Simulation summary

r²SCAN predicts that orthorhombic CrCoH (#51) has a volume of 8 Å³ per atom. r²SCAN predicts that tetragonal FeNi4Cu3 (#139) has a volume of 11 Å³ per atom. r²SCAN predicts that trigonal CsPu(PO4)2 (#147) has a volume of 17 Å³ per atom. Measurements on NpN2 (Fm-3m) find a volume of 12.57 Å³/atom (298 K, diffraction). r²SCAN predicts that NpN2 (Fm-3m) has a volume of 12 Å³ per atom. As measured, C11H7NO2 (P-1) has a volume of 10.18 Å³/atom (123 K, diffraction). r2SCAN+rVV10 gives C11H7NO2 (P-1) a volume of 10 Å³ per atom. r²SCAN predicts that orthorhombic LaIn5 (#71) has a volume of 27 Å³ per atom. r2SCAN+U predicts that monoclinic MgMnF4 (#15) has a volume of 11 Å³ per atom. r²SCAN predicts that orthorhombic ScMn2C2 (#70) has a volume of 11 Å³ per atom. r²SCAN predicts that rhombohedral Cs2NaSbF6 (#166) has a volume of 20 Å³ per atom. In experiments on Mg3Pd (P63cm), the volume is 19.39 Å³/atom (293 K, diffraction). r²SCAN gives orthorhombic Mg3Pd (#62) a volume of 20 Å³ per atom. r²SCAN predicts that orthorhombic Pd4AgAu (#65) has a volume of 16 Å³ per atom. r²SCAN gives monoclinic V5Ru6Sb (#12) a volume of 14 Å³ per atom. r²SCAN gives hexagonal Sc2InSe (#194) a volume of 23 Å³ per atom. In experiments on PdTl2 (I4/mcm), the volume is 21.58 Å³/atom (diffraction). r²SCAN predicts that tetragonal PdTl2 (#140) has a volume of 23 Å³ per atom. r²SCAN predicts that tetragonal Hf4PtAl (#97) has a volume of 20 Å³ per atom. r2SCAN+rVV10 gives monoclinic Cs3SnS3 (#15) a volume of 35 Å³ per atom. r2SCAN+U+rVV10 gives monoclinic K3CrBr6 (#14) a volume of 32 Å³ per atom. r²SCAN gives K2TiOs3O12 (C2) a volume of 14 Å³ per atom. r2SCAN+U gives wolframite-type MnReO4 (P2/c) a volume of 11 Å³ per atom. In the lab, Rb2Na4Co2O5 (P42/mnm) shows a volume of 16.47 Å³/atom (diffraction). r2SCAN+U predicts that tetragonal Rb2Na4Co2O5 (#136) has a volume of 16 Å³ per atom. r²SCAN gives trigonal TlIr(SO4)2 (#147) a volume of 14 Å³ per atom. r²SCAN predicts that tetragonal BaCuGe3 (#107) has a volume of 21 Å³ per atom. r²SCAN gives orthorhombic TiNb5Co6 (#71) a volume of 14 Å³ per atom. r2SCAN+U predicts that rhombohedral CuNi2IrO6 (#146) has a volume of 10 Å³ per atom.